monoclinic Zr2NbTiSi4 (space group Pm) by MACE-MPA-0 (machine-learned potential) => shear modulus (Hill average) 99.01 GPa, Young's modulus (Hill average) 246.4 GPa, Poisson's ratio (Hill average) 0.244, longitudinal speed of sound in a polycrystal 7.291 km/s, transverse speed of sound in a polycrystal 4.242 km/s, elastic Debye temperature 551.1 K
trigonal ZrAs2O6F2 (space group P-3m1) by r2SCAN+D3(BJ) => volume 15 Å³ per atom
cubic LiTaIrAl (space group F-43m), under biaxial strain of +3% in the (001) plane by PBEsol => calculated band gap 0.3 eV
tetragonal TiCoNiGa (space group I-4m2), at 4 GPa by PBEsol => volume 12 Å³ per atom
monoclinic KAgZn3S4 (space group Cm) by PBEsol => calculated band gap 1.1 eV
Pd2Ag2Zn (space group I4/mmm) by HSE06 => bulk modulus 117 GPa
cubic Pd7Zn (space group Fm-3m) by GFN1-xTB (tight binding) => longitudinal speed of sound in a polycrystal 3.621 km/s, transverse speed of sound in a polycrystal 1.081 km/s, elastic Debye temperature 146.7 K
zircon-type lanthanum vanadate by r2SCAN => volume 15 Å³ per atom; vs experiment: LaVO4 (P21/c): volume 13.91 Å³/atom (diffraction)
Ti2RuMoN4 (space group P-6m2) by PBEsol => density of states within about 0.2 eV of the Fermi level 0.510 states/eV per atom
tetragonal PtPdSi4 (space group P4/mmm) by r2SCAN => lowest optical phonon at the zone centre (negative if imaginary) 86.41 cm⁻¹
orthorhombic HfTaWMo (space group Cmm2) by PBEsol => formation energy 0.0 eV per atom
tetragonal VFePtPd (space group I-4m2) by LDA (remark: doubtful) => formation energy -0.3 eV per atom
triclinic Al4Se3S3 (space group P1) by PBEsol => hole mass (harmonic mean over directions) 1.078 m_e, shear modulus (Hill average) 20.93 GPa, Young's modulus (Hill average) 51.38 GPa, highest zone-centre vibration of the computed cell 436.2 cm⁻¹, energy of mixing from Al2Se3 and Al2S3 in the Cc structure 4.796 meV/atom, Poisson's ratio (Hill average) 0.228
Hf3GeO8 (space group C2/m) by r2SCAN (remark: doubtful: two programs disagree under PBEsol) => formation energy -3.2 eV per atom
cubic calcium oxide (space group Pm-3m) by PBEsol (remark: without LO-TO splitting) => highest zone-center phonon 136 cm⁻¹; vs experiment: CaO (Fm-3m): highest zone-centre phonon 295 cm⁻¹ (infrared dielectric response)
tetragonal Sr2Cr3As2O2 (space group I-4m2), at 12 GPa by PBEsol => magnetic moment 0.3 μB per atom
rhombohedral TaZrCrMo3 (space group R3m), same cell size and shape as HfZrCrMo3 by HSE06 => lowest optical phonon at the zone centre (negative if imaginary) 128.0 cm⁻¹
tetragonal InAl4N5 (space group I-4) by PET-OMAD-S (machine-learned potential) => shear modulus (Hill average) 94.88 GPa, Young's modulus (Hill average) 242.5 GPa, elastic constant C11 283.0 GPa, elastic constant C12 115.0 GPa, elastic constant C13 146.8 GPa, elastic constant C33 255.9 GPa
cubic RuLiZn2 (space group Fm-3m) by PBEsol => volume 13 Å³ per atom
tetragonal Hf3Nb5Ru4 (space group I4/mmm), ε_[001] = +1%, uniaxial by HSE06 => density of states within about 0.4 eV of the Fermi level 0.438 states/eV per atom
tetragonal lithium boron nitride (space group P4_2/mnm), at 10 GPa by PET-OMat-S (machine-learned potential) => lowest optical phonon at the zone centre (negative if imaginary) 105.1 cm⁻¹
orthorhombic Ga2TaAsO8 (space group Cmmm) by SevenNet-l3i5 (machine-learned potential) => formation energy -1.9 eV per atom
orthorhombic GaAlB2Sb4 (space group Pmm2), under biaxial strain of +1% in the (001) plane by optPBE-vdW => volume 25 Å³ per atom
monoclinic ZrTi2O6 (space group Cm), at 5 GPa by r2SCAN (remark: without LO-TO splitting) => highest zone-center phonon 826 cm⁻¹
tetragonal ScPd4AlGa2 (space group P4/mmm) by MACE-MPA-0 (machine-learned potential) (remark: doubtful: it relaxed to a cell whose proportions differ from the given one's by over 8%) => elastic constant C44 50.14 GPa, Poisson's ratio (Hill average) 0.383, longitudinal speed of sound in a polycrystal 4.496 km/s, transverse speed of sound in a polycrystal 1.957 km/s, elastic Debye temperature 264.0 K
tetragonal W2MoPt (space group P4/mmm) by r2SCAN (remark: without LO-TO splitting) => highest zone-center phonon 222 cm⁻¹
tetragonal Li2TlI3 (space group P-4m2), at 1 GPa by vdW-DF3-opt1 => volume 31 Å³ per atom
Zn2OS (space group I-42d), -2.4% biaxial strain in the (100) plane by PBEsol => calculated smallest direct gap 1.177 eV
monoclinic FrTl2NbSeS3 (space group Cm) by PET-MAD-S 1.6 (machine-learned potential) => transverse speed of sound in a polycrystal 1.069 km/s, elastic Debye temperature 109.6 K
rhombohedral V2PdN (space group R3m) by BLYP => volume 12 Å³ per atom
NiAgAl2 (space group Fm-3m) by PBEsol => formation energy -0.3 eV per atom
orthorhombic CdHg2Zn2Te5 (space group Imm2) by r2SCAN0 => calculated band gap 1.7 eV